DFT results

## TlSbCl6 (space group C2/m)
DFT-HSE06 results
theoretical direct gap E_g,dir: 3.034 eV

## potassium gallium oxide KGaO2 (space group I-42d, No. 122)
DFT-r2SCAN results
volume per atom: 15.1 Å3/atom
measured: KGaO2 (Pbca): volume 15.07 Å³/atom (diffraction)

## In4N2PAs (space group P3m1)
PET-OMat-S (machine-learned potential) results
volume per atom: 21.6 Å3/atom

## delta1-MoN, sheared by +1.2% between the [11-20] and [0001] axes
PET-OMat-S (machine-learned potential) results
remark: without LO-TO splitting
maximum zone-center phonon frequency (no LO-TO splitting): 434 cm-1